Simulation summary

r2SCAN+U+rVV10 predicts that cryolite-type sodium hexafluoromanganate(III) has a volume of 12.2 Å³/atom. Measurements on it find a volume of 12.55 Å³/atom (diffraction). r2SCAN+rVV10 gives Na2PtSe2 (Cmc21) a volume of 22.1 Å³/atom. r²SCAN gives ZnK3RbO3 (P1) a volume of 21.0 Å³/atom. GGA-PBE gives BeNaP (P4/nmm) a volume of 15.9 Å³/atom. r2SCAN+U gives AlNiCdO4 (C2/c) a volume of 10.7 Å³/atom. r2SCAN+rVV10 gives FeLiSe2 (Pna21) a volume of 22.8 Å³/atom. r2SCAN+rVV10 gives TaNCl2 (P21/m) a volume of 24.4 Å³/atom. r²SCAN gives SbAsO4 (P21/m) a volume of 15.3 Å³/atom. Experimentally, it has a volume of 14.65 Å³/atom (diffraction). r²SCAN gives CsPH2 (Cmcm) a volume of 22.5 Å³/atom. r2SCAN+U gives VMnCoO4 (Imma) a volume of 10.9 Å³/atom. HSE predicts that Ni3Na2O6 (C2/m) has a volume of 10.3 Å³/atom. r2SCAN+rVV10 predicts that TiNdKO4 (P4/nmm) has a volume of 13.7 Å³/atom. r²SCAN predicts that ZnCuNaTe2 (P3m1) has a volume of 25.8 Å³/atom. r²SCAN gives PtNi2Mn3As3 (I-4m2) a volume of 15.7 Å³/atom. r²SCAN predicts that lanthanum fluoride (LaF3) (P63/mmc) (nonmagnetic calculation) has a volume of 13.8 Å³/atom. Experiment gives LaF3 (P63/mmc) a volume of 13.70 Å³/atom (diffraction). r2SCAN+U gives KPdMoF6 (P4/nmm) a volume of 16.6 Å³/atom. r2SCAN+U gives VMnRb2F6 (Fm-3m) a volume of 14.9 Å³/atom. GGA-PBE gives Mg2TeS (Pbam) a volume of 29.1 Å³/atom. HSEsol gives MgCaTe2 (I-42d) a volume of 37.9 Å³/atom. r2SCAN+rVV10 predicts that strontium bromide iodide (SrIBr) (Pnma) has a volume of 37.8 Å³/atom. r2SCAN+rVV10 predicts that Hg1201 (Ba2CuHgO4) (P4/mmm) has a volume of 17.9 Å³/atom. GGA-PBEsol predicts that α-MoSi2 (I4/mmm) has a volume of 13.3 Å³/atom. In experiments on it, the volume is 13.42 Å³/atom (diffraction). GGA-PBE predicts that Bi4Te3S3 (Pm) has a volume of 33.0 Å³/atom. r2SCAN+rVV10 gives Ba5In4Te4S7 (Imm2) a volume of 31.6 Å³/atom. Experiment gives it a volume of 31.43 Å³/atom (293 K, diffraction). GGA-PBE predicts that rubidium tetraselenotungstate (Rb2WSe4) (C2/m) has a volume of 40.0 Å³/atom. r²SCAN gives Sn6Rh5Ti4 (R-3m) a volume of 19.6 Å³/atom. GGA-PBE gives Os2KO6 (P4/mmm) a volume of 12.6 Å³/atom. In experiments on Os2KO6 (Fd-3m), the volume is 14.25 Å³/atom (diffraction). r2SCAN+rVV10 predicts that La3SbSe2 (P63/mmc) has a volume of 30.3 Å³/atom. r²SCAN gives ScMn2O5 (Cmcm) a volume of 11.4 Å³/atom. GGA-PBEsol predicts that CrCaNaF6 (P-31c) has a volume of 13.3 Å³/atom. r²SCAN gives Ag2Cs4Te3 (Cmcm) a volume of 51.9 Å³/atom. r²SCAN gives Al2SiCN2 (R3m) a volume of 10.4 Å³/atom.